First-principles data

We ran vdW-DF2 on Mg3Sc2Co2 [No. 12] and found that its atomic volume is 19.0 A^3/atom.

When CO2 (Pa-3) is measured, the volume is 14.82 Å³/atom (150 K, diffraction). When CO2 [No. 225] is calculated with LDA, the atomic volume is 7.0 A^3/atom.

When V3In [No. 123] is calculated with PBEsol, the minimum optical phonon frequency ω_min at the Γ point (imaginary modes negative) is 150.9 cm⁻¹.

We ran LDA on IrFe8 [No. 139] and found that its net spin moment is 0.00 Bohr magnetons per atom.

When SnSc4Te7 [No. 164] is calculated with r2SCAN+rVV10, the m_e* is 0.73 m₀.

When MgLa2Te4 [R-3m] is calculated with optPBE-vdW (remark: without LO-TO splitting), the highest Γ-point phonon frequency is 207 cm⁻¹.

We ran r2SCAN+SOC on PdCuSn4 [No. 123] (+0.75% uniaxial strain along [001]) and found that its DOS within ~0.2 eV of E_F is 0.319 states/eV per atom, its E(ε) − E(0) is 0.155 meV per atom and its axial stress under uniaxial loading (tensile positive) is 0.483 GPa.

When Se2I [C2/m] is calculated with GW (G0W0 from r2SCAN), the computed band gap is 0.97 eV.

We ran r2SCAN+D3(BJ) on MoTaS4 [Pmmn] and found that its density is 6.003 g/cm³, its mean nearest-neighbour distance is 2.421 Å, its lattice parameter a is 3.256 Å, its b-axis length is 12.20 Å, its c-axis length is 5.644 Å and its average Ta-site bond length (6 nearest neighbors) is 2.444 Å.

When Ba2AlBiO6 [Fm-3m] is calculated with HSE06, the lattice parameter a is 8.100 Å, the density is 7.582 g/cm³ and the mean nearest-neighbour distance is 2.151 Å.

When ZrS5 [Cmcm] is calculated with MACE-MPA-0+D3(BJ) (machine-learned potential), the atomic volume is 22.7 A^3/atom.

We ran LDA on VZn3 [No. 194] and found that its net spin moment is 0.00 Bohr magnetons per atom.

We ran PET-MAD-S 1.6 (machine-learned potential) on Mg2NF [No. 227] and found that its formation energy per atom is -1.96 eV/atom.

When Cs2Te3 [No. 36] (+1% uniaxial strain along [100]) is calculated with r²SCAN, the hole effective mass m_h* harmonically averaged over directions is 1.296 m₀, the E(ε) − E(0) is 0.192 meV per atom and the axial stress under uniaxial loading (tensile positive) is 0.150 GPa.

When K2TiBr4I2 [No. 12] is calculated with SCAN, the atomic volume is 34.4 A^3/atom.

When Co2Ag2Ir3 [No. 8] (-1.6% biaxial strain in the (001) plane) is calculated with r²SCAN (remark: doubtful), the E(ε) − E(0) is 6.218 meV per atom and the avg. in-plane stress (+ = tension) is -4.653 GPa.

When As4SnS8 [No. 216] (at 4.5 GPa) is calculated with PBEsol, the optical absorption threshold at 10 per micron is 1.518 eV, the power reflection coefficient at 589 nm is 39.01 %, the index of refraction at 589 nm is 4.262, the imaginary part of the refractive index at 589 nm is 0.514, the index of refraction at 193 nm is 1.234 and the imaginary part of the refractive index at 193 nm is 2.255.

When NbVB2 [No. 2] is calculated with MS-PBEl (remark: doubtful: it includes the strain energy of another functional's geometry), the energy per atom referenced to the Amm2 atomic arrangement is 19.11 meV per atom.

When Ag2Bi2ZrO4Se2 [No. 139] (+1.5% biaxial strain in the (001) plane) is calculated with r²SCAN, the atomic volume is 16.9 A^3/atom.

When Co2CuIn4 [No. 12] is calculated with PET-OMat-S (machine-learned potential) (remark: doubtful: it relaxed to a cell whose proportions differ from the given one's by over 8%; without LO-TO splitting), the highest Γ-point phonon frequency is 208 cm⁻¹.

When Pb3Zn2S2Te3 [No. 8] is calculated with PBEsol, the lattice parameter a is 16.67 Å, the b-axis length is 4.087 Å, the c-axis length is 10.73 Å, the density is 6.736 g/cm³, the mean nearest-neighbour distance is 2.628 Å and the β (conventional cell) is 126.0 °.

We ran PET-MAD-S 1.6 (machine-learned potential) on La2Cu6In [P-3m1] and found that its bulk modulus B is 75 GPa.

When Cd2GeO4 [No. 55] (on the lattice of Cd2SnO4) is calculated with PBEsol, the bulk modulus B is 99 GPa.

We ran HSE06 on Sc6As4TeS [No. 12] (+2% uniaxial strain along [001]) and found that its DOS within ~0.4 eV of E_F is 0.287 states/eV per atom.